Calculated properties

TaLi$_{3}$O$_{4}$ in No. 12
functional: r2SCAN
E$_{f}$: -2.71 eV per atom

NiYbNaH$_{4}$ in No. 107
functional: r2SCAN
mass density: 6.09 g/cm³
E$_{compound}$ − E$_{competing}$ phases: 122 meV atom⁻¹
cohesion energy: 2.80 eV per atom
N(E$_{F}$): 0.32 per eV per atom

ZrCuGa2 in P4/mmm
functional: PBEsol
total magnetic moment per atom: 0.00 μB/atom

zinc-blende AgI
functional: at 0 K, r2SCAN
max. clamped EO coefficient r$_{ij}$: 5.96 pm/V
max. n³r^S: 59.4 pm/V
clamped n³r/ε in the optimal direction (ε parallel to the applied field): 9.06 pm/V

Pb$_{3}$CaF$_{8}$ in No. 221
functional: r2SCAN, of the electrons alone, at long wavelengths
optical index n: 1.721
birefringence: 0.000

K2PdSeS in C2/m
functional: r2SCAN+rVV10
remark: without LO-TO splitting
highest Γ-point phonon frequency: 302 cm-1

AuMo$_{2}$GeC in No. 156
functional: PBE
total magnetic moment per atom: 0.00 μB/atom

Sb$_{3}$AsO$_{2}$S$_{4}$ in No. 2
functional: r2SCAN+D4
cell volume per atom: 22.2 Å3/atom

Ge$_{3}$B$_{2}$O$_{6}$ in No. 167
functional: r2SCAN+rVV10
average electron effective mass: 2.84 m₀

BiTh$_{2}$LaSb$_{2}$ in No. 164
functional: anisotropic Eliashberg theory in PBEsol
anisotropic Eliashberg T$_{c}$: 0.0 K

RbNaHF in P4/nmm
functional: r2SCAN+rVV10
cell volume per atom: 18.8 Å3/atom

AgTh$_{2}$ in No. 140
functional: PBE
cell volume per atom: 28.2 Å3/atom
experiment: volume 28.06 Å³/atom (diffraction)

BiBaSe in No. 129
functional: PBE
mass density: 6.41 g/cm³
E$_{compound}$ − E$_{competing}$ phases: 272 meV atom⁻¹
cohesion energy: 3.46 eV per atom
N(E$_{F}$): 1.11 per eV per atom

Pb$_{5}$Na in No. 65
functional: r2SCAN
E$_{f}$: -0.10 eV per atom

TiSnO4 in P2/c
functional: r2SCAN
mass density: 5.79 g/cm³
E$_{compound}$ − E$_{competing}$ phases: 21 meV atom⁻¹
cohesion energy: 5.80 eV per atom

MnNiLi$_{2}$O$_{4}$ in No. 10
functional: r2SCAN+U
E$_{f}$: -1.92 eV per atom